DFT results

- Rb2TlErF6 (rubidium thallium erbium fluoride) in P21/c: DFT-HSE06 (remark: 4f levels left out) calculated band gap 6.39 eV
- Fe2GeO4 in I41/a: r2SCAN+U largest spin moment within a sphere 3.48 μB, best other order less best altermagnet -6.6 meV per magnetic atom; vs expt.: Fe2GeO4 (Fd-3m): ordered moment 3 μB (for Fe, give or take 0.1, in a non-coplanar order with six propagation vectors, by neutron diffraction, on a single crystal)
- Ba3LaO4 (barium lanthanum oxide) in I4/mmm: DFT-r2SCAN (remark: metallic, and in good metals electrons carry most of the heat) bulk over shear modulus 2.12, longitudinal sound speed 4.69 km/s, transverse sound speed 2.52 km/s, mean sound speed 2.82 km/s, Debye temperature 309 K, minimum lattice thermal conductivity 0.73 W/(m K)
- Eu2AsBr in R-3m: r2SCAN+rVV10 site moments (Eu) 6.82 μB, site moments (As) -0.11 μB
- Rb2Se3O7 in P-1: DFT-r2SCAN nearest neighbours (Se–O) 1.63 Å, nearest neighbours (Rb–O) 2.81 Å
- Mn2Pt6B (manganese platinum boride) in Fm-3m: DFT-r2SCAN shear modulus 57.7 GPa, Young's modulus 159 GPa, Poisson ratio 0.38, density 16.4 g/cm³, hydrostatic bulk modulus 217 GPa, universal anisotropy index 0.00
- Na2PtH2F8 in C2/m: DFT-r2SCAN calculated band gap 3.05 eV
- V-Co-Ni compound VCoNi2 in I-4m2: DFT-r2SCAN mean spins with what they induce (V) 0.68 μB, mean spins with what they induce (Co) 1.38 μB
- Rb2FeP2O6 in C2/m: r2SCAN+U electron density of states mass 16 m_e, effective density of conduction states at 300 K 1.6e+21 per cm³, distance to the next conduction band of its spin 0.00 eV, hole mass 12 m_e, hole density of states mass 16 m_e, effective density of valence states at 300 K 1.6e+21 per cm³
- MgCdZn2S4 in I-42m: DFT-r2SCAN field gradient Vzz (Mg) -0.70 ×10²¹ V/m², field gradient's asymmetry (Mg) 0.00, quadrupole coupling size (Mg) 3.38 MHz, highest NQR line (Mg) 1.01 MHz, field gradient Vzz (Cd) -2.05 ×10²¹ V/m², field gradient's asymmetry (Cd) 0.00
- Gd3Cu2CmO8 in P4mm: r2SCAN+U volume 12.9 Å³ per atom
- Ca-Mg-Zn compound Ca3Mg2Zn in P4/mmm: DFT-r2SCAN (remark: metallic, and in good metals electrons carry most of the heat) bulk over shear modulus 1.72, longitudinal sound speed 4.76 km/s, transverse sound speed 2.72 km/s, mean sound speed 3.03 km/s, Debye temperature 294 K, minimum lattice thermal conductivity 0.60 W/(m K)
- Y-Fe-Ir-Ga compound Y2FeIrGa4 in Amm2: DFT-r2SCAN electrons per atom (filled shells, Ga 4s) 1.1, band centre from the Fermi level (filled shells, Ga 4s) -6.79 eV, electrons per atom (filled shells, Ga 4p) 2.3, band centre from the Fermi level (filled shells, Ga 4p) -2.99 eV
- LiCoFeO4 in Imma: r2SCAN+U electron effective mass 1.40 electron masses
- SrCuScTe3 (strontium copper scandium telluride) in P21/m: r2SCAN+rVV10 electron density of states mass 1.2 m_e, effective density of conduction states at 300 K 3.2e+19 per cm³, distance to the next conduction band 0.35 eV, hole mass 0.55 m_e, hole density of states mass 0.99 m_e, effective density of valence states at 300 K 2.5e+19 per cm³
- Mg2PdAl6 in P-3m1: DFT-r2SCAN mean Bader basin volume (Mg) 7.0 Å³, mean Bader basin volume (Pd) 35.6 Å³, mean Bader basin volume (Al) 18.5 Å³